rhombohedral CsGeI3 / HSE06 / lattice constant a: 8.464 Å / lattice constant c: 10.882 Å; vs measured: a = 8.358, c = 10.61 Å (293 K, diffraction)
wurtzite AlN (space group P6_3mc) / BLYP / lattice constant a: 3.142 Å / lattice constant c: 5.053 Å; vs measured: a = 3.111 Å (wurtzite)
C15 ScIr2 / vdW-DF2 / lattice constant a: 7.578 Å; vs measured: a = 7.348 Å (diffraction)
enargite-type Cu3PS4 / r2SCAN+D4 / lattice constant a: 7.183 Å / lattice constant b: 6.261 Å / lattice constant c: 6.014 Å; vs measured: a = 7.289, b = 6.334, c = 6.083 Å (single crystal, 296 K, single-crystal XRD, on the paper's own axes)
AlB2-type YB2 / RPBE / lattice constant a: 3.315 Å / lattice constant c: 3.884 Å; vs measured: a = 3.29, c = 3.835 Å (AlB2 type)
TiBe12 (space group I4/mmm) / OFR2 / lattice constant a: 7.322 Å / lattice constant c: 4.161 Å; vs measured: a = 7.35, c = 4.19 Å (powder diffraction)
Na3WO4Cl (space group P4/nmm) / BEEF-vdW / lattice constant a: 7.620 Å / lattice constant c: 5.423 Å; vs measured: a = 7.518, c = 5.36 Å (293 K, diffraction)
alpha-Sr / vdW-DF-cx / lattice constant a: 5.931 Å; vs measured: a = 6.08 Å (fcc, 298 K)
Rh2FeSn (space group I4/mmm) / GGA-PBEsol / lattice constant a: 4.081 Å / lattice constant c: 7.013 Å; vs measured: a = 4.15, c = 6.912 Å (tetragonally distorted Heusler, 293 K)
PbVO3Cl (space group Pnma) / PBE0 / lattice constant a: 10.481 Å / lattice constant b: 5.261 Å / lattice constant c: 7.412 Å; vs measured: a = 10.022, b = 5.288, c = 7.171 Å (single crystal, 153 K, single-crystal X-ray diffraction, on the paper's own axes)
SmPd2Al3 (space group P6/mmm) / vdW-DF2 / lattice constant a: 5.535 Å / lattice constant c: 4.325 Å; vs measured: a = 5.413, c = 4.2 Å (diffraction)
LaV2Al20 (space group Fd-3m) / r2SCAN0 / lattice constant a: 14.440 Å; vs measured: a = 14.623 Å (293 K, diffraction)
tetragonal Mn2Sb / GGA-PBE / lattice constant a: 3.925 Å / lattice constant c: 6.434 Å; vs measured: a = 4.088 Å (tetragonal)
KZn4(BO3)3 (space group P2/c) / r²SCAN / lattice constant a: 6.900 Å / lattice constant b: 4.995 Å / lattice constant c: 12.519 Å
ferroelectric LiTaO3 (space group R3c) / LDA / lattice constant a: 5.073 Å / lattice constant c: 13.660 Å; vs measured: a = 5.159, c = 13.745 Å (powder XRD)
ReSi (space group P2_13) / rev-vdW-DF2 / lattice constant a: 4.788 Å; vs measured: a = 4.775 Å (FeSi type)
TiS3 (space group P2_1/m) / PBE0 / lattice constant a: 5.005 Å / lattice constant b: 3.396 Å / lattice constant c: 9.498 Å / cell angle β: 96.47 degrees; vs measured: a = 4.948, b = 3.379, c = 8.748 Å (single crystal, single-crystal X-ray diffraction, on the paper's own axes)
delafossite CuInO2 (space group R-3m) / LAK / lattice constant a: 3.354 Å / lattice constant c: 17.480 Å; vs measured: a = 3.29, c = 17.39 Å (3-layer polytype, powder)
Cs2Hg3S4 (space group Ibam) / revTPSS / lattice constant a: 6.283 Å / lattice constant b: 11.760 Å / lattice constant c: 14.567 Å; vs measured: a = 6.278, b = 11.601, c = 14.431 Å (293 K, diffraction, on the paper's own axes)
rhombohedral S (space group R-3) / SCAN / lattice constant a: 10.825 Å / lattice constant c: 4.337 Å; vs measured: a = 10.818, c = 4.28 Å
half-Heusler HoNiSb / r2SCAN0 / lattice constant a: 6.259 Å; vs measured: a = 6.29 Å (diffraction)
C15 NbCr2 (space group Fd-3m) / MS2 / lattice constant a: 6.897 Å; vs measured: a = 6.974 Å (diffraction)
B2 ScAg (space group Pm-3m) / r2SCANh / lattice constant a: 3.415 Å; vs measured: a = 3.412 Å (diffraction)
tetragonal BaMoO4 / vdW-DF-cx / lattice constant a: 5.585 Å / lattice constant c: 12.694 Å; vs measured: a = 5.62, c = 12.82 Å (scheelite, X-ray diffraction)